Within PBE0@PBE, a 2D form of Bi₃AsSeSTe₄ (remark: doubtful) is found to have an electron affinity of 3.89 eV.
AlB₃P₄ (No. 44) was studied in PBE+D3(BJ), where its volume equals 16.8 Å³/atom.
Ti₂TaAg₃ (No. 123) was studied in SevenNet-l3i5 (machine-learned potential), where its formation energy equals 0.17 eV/atom.
GeSi2 (Cm) (-2% uniaxial strain along [100]) was studied in DFT-PBEsol, where its longest distance from Ge to its first shell of neighbours equals 2.444 Å and its mean transverse strain equals 0.477 %.
As measured, unstrained MgFe2O4 (P4122) has a volume of 9.98 Å³/atom (diffraction). magnesium ferrite (No. 141) (-0.8% uniaxial strain along [100]) was studied in PET-OMat-S (machine-learned potential), where its volume equals 11.1 Å³/atom.
Within DFT-PBEsol, ordered Ga₀.₇₅Al₀.₂₅As (No. 8) is found to have a lattice constant a of 13.21 Å, a lattice constant b of 8.020 Å, a lattice constant c of 9.585 Å, a density of 4.836 g/cm³, a mean distance to the nearest neighbour of 2.458 Å and a β of the conventional cell of 133.6 °.
Ag2TaNbO6 (R-3) was studied in vdW-DF-cx, where its calculated band gap equals 1.47 eV.
L11 CuPt (No. 166) was studied in PET-OMat-S (machine-learned potential), where its formation energy equals -0.17 eV/atom.
AlGaHfMoO₈ (No. 8) (+1.2% biaxial strain in the (010) plane) was studied in vdW-DF-C09 (remark: doubtful), where its hole mass (harmonic mean over directions) equals 5.491 m_e.
FeRhPdNi (Pmmm) was studied in SevenNet-0 (machine-learned potential) (remark: doubtful: it relaxed to a cell whose proportions differ from the given one's by over 8%), where its lowest optical phonon at the zone centre (negative if imaginary) equals 105.8 cm⁻¹.
Within DFT (LDA), ordered ZnS₀.₄Se₀.₄Te₀.₂ (No. 119) is found to have a shear modulus (Hill average) of 31.88 GPa, a Young's modulus (Hill average) of 83.48 GPa, an elastic constant C11 of 125.7 GPa, an elastic constant C12 of 36.01 GPa and an elastic constant C13 of 59.31 GPa.
LuCoIn₄ (No. 10) was studied in DFT-PBE, where its calculated gap between filled and empty bands at the mesh's k-points, which can be wider than the band gap (0 if under 0.1 eV) equals 0.00 eV.